Simulation summary

| Compound | Space group | lab value | Functional | Band gap E_g neglecting spin-orbit coupling (r2SCAN) [eV] |
|---|---|---|---|---|
| La2InGaO6 | P21/c, No. 14 | - | r2SCAN | 3.99 |
| Ag3(PF6)Cl2 | C2/m | - | r2SCAN | 2.55 |
| Hg3ZrS2F6 | P-3m1 | - | r2SCAN | 4.02 |
| Hg(AsF6)F | P21/c, No. 14 | - | r2SCAN | 3.25 |
| Sr2Hf3O8 | C2/m, No. 12 | - | r2SCAN | 4.85 |
| Rb2HfSi2O7 | P21/m, No. 11 | - | r2SCAN | 5.48 |
| C10H10N4O3 | C2 | - | r2SCAN | 2.64 |
| beta-ammonium carbamate (NH4CH2O2N) | - | - | r2SCAN | 5.65 |
| inverse perovskite Sr3SbN | - | band gap = 1.15 eV (powder, diffuse reflectance) | r2SCAN | 0.55 |
| Rb2MgSnSe4 | I-42m, No. 121 | - | r2SCAN | 2.49 |
| Tl2Hg3Se4 | C2/c, No. 15 | optical gap = 1.57 eV (at an unstated temperature) | r2SCAN | 1.38 |
| Cu2S | Pn-3m, No. 224 | Cu2S (chalcocite, P21/c): band gap = 1.2 eV (direct) | r2SCAN | 1.66 |
| C10H10Br8N2Sn | P-1, No. 2 | - | r2SCAN | 2.48 |
| RbTlI2 | R-3m, No. 166 | - | r2SCAN | 3.48 |
| C10H16N2S2 | C2/c | - | r2SCAN | 3.17 |
| SnSbS2Cl | P21/m, No. 11 | - | r2SCAN | 1.26 |
| chiolite (Na5Al3F14) | - | - | r2SCAN | 7.80 |
| zinc-blende CuBr | - | band gap = 3.08 eV (γ, cubic, direct, at low temperature) | r2SCAN | 0.90 |
| In(SeH)Se | Pc, No. 7 | - | r2SCAN | 1.01 |
| Ba2Pd(PO4)2 | C2/m, No. 12 | - | r2SCAN | 1.93 |
| Cs3RbMg2Br8 | P-3m1, No. 164 | - | r2SCAN | 4.87 |
| Li2LaIrH8 | P-3, No. 147 | - | r2SCAN | 2.52 |
| SrCa2MoN4 | Pbca | - | r2SCAN | 2.77 |
| Tl2InGaBr4 | P2/m, No. 10 | - | r2SCAN | 1.50 |